Computed values

Crystal; Space group; System; Theory; Remark; Result; measured
2H-Se2W; -; -; DD-PBE0; -; theoretical bandgap energy 1.3 eV; band gap 1.2 eV (indirect)
cesium strontium manganese bromide (Cs2SrMnBr6); P-3m1; -; PBEsol; -; "c44 3.27 GPa; maximum site-projected spin moment 4.475 Bohr magnetons; VRH Poisson's ratio 0.258; polycrystalline P-wave velocity 2.046 km/s; isotropic aggregate V_S 1.169 km/s; θ_D from elastic constants 116.4 K"; -
Re2SeTe3; P-1; neutral Te interstitial, 36-atom cell, from the pure elements; r²SCAN+rVV10; -; formation energy 2.9 eV; -
intermetallic BaAg10Zn2; P-1; Zn_{Ag}⁰ (site 1 of 6), 26 atoms per supercell; r²SCAN+D4; -; electronic DOS in a window of about ±0.4 eV centered on the Fermi energy 0.310 states/eV per atom; -
intermetallic Ir2PdGa3; P4/mmm; -; HSE06; -; electronic DOS in a window of about ±0.2 eV centered on the Fermi energy 0.175 states/eV per atom; -
strontium calcium yttrium sulfide (SrCaY4S8); R3m; O_{i}⁰, 28-site supercell, all Δμ = 0 relative to the elemental phases; LDA; doubtful: it includes the strain energy of another functional's geometry; formation energy -1.8 eV; -
magnesium copper vanadium oxide (MgCuVO4); Cmcm; P_{O} (4-fold site), substituted fraction x = 1/16; r²SCAN+rVV10; -; "total magnetic moment per cell 1 Bohr magnetons; maximum site-projected spin moment 0.243 Bohr magnetons"; -
intermetallic Mg2Sc2Pd; I4/mmm; Sc_{Pd}⁰, 25 atoms per supercell; PBEsol; -; electronic DOS in a window of about ±0.4 eV centered on the Fermi energy 0.929 states/eV per atom; -
CoAuSn4; P4/mmm; -; PET-OMat-S (machine-learned potential); -; softest optical mode frequency at q = 0 (negative if unstable) 41.51 cm^-1; -
calcium iron nitride (Ca3FeN3); Cmcm; (110) face, slab thickness = 12.8 Å; HSE06; -; electron affinity 2.5 eV; -
CrP4Si4; P1; -; LDA; -; "electronic DOS in a window of about ±0.4 eV centered on the Fermi energy 0.222 states/eV per atom; spin polarization around the Fermi energy -86.18 %; maximum site-projected spin moment 2.136 Bohr magnetons"; -
gold indium antimonide (Au4In3Sb); I4/mmm; Al_{In} (site 1 of 2), substituted fraction x = 1/12; r2SCAN; -; "length of lattice vector a 5.630 Å; cell parameter along the c axis 11.44 Å; average distance from the dopant site to its 6 nearest neighbors 2.660 Å; ΔV_atom/V_atom -1.203 %"; -
ruthenium iridium oxide (RuIrO4); I41md; (110) face, slab thickness = 11.2 Å; PBEsol+DMFT; -; "maximum long-time d-shell magnetic moment in the paramagnetic phase 0.609 Bohr magnetons; maximum equal-time d-shell moment 1.690 Bohr magnetons; quasiparticle mass enhancement 1/Z 1.237"; -
Ba7F12Cl2; P-6; -; r2SCAN; -; "length of lattice vector a 10.64 Å; cell parameter along the c axis 4.167 Å"; a = 10.635, c = 4.175 Å (single crystal, 294 K, single-crystal X-ray diffraction)
strontium tin sulfide (Sr4SnS5); I4/m; -; r2SCAN; doubtful; "optical reflectance for 589 nm light 30.90 %; optical constant n at 589 nm 1.712; extinction coefficient at 589 nm 1.599"; -
intermetallic RuIn2; P4/mmm; Ru_{In}⁰, In-rich limit, 24-atom supercell; r²SCAN+D3(BJ); -; formation energy 2.7 eV; -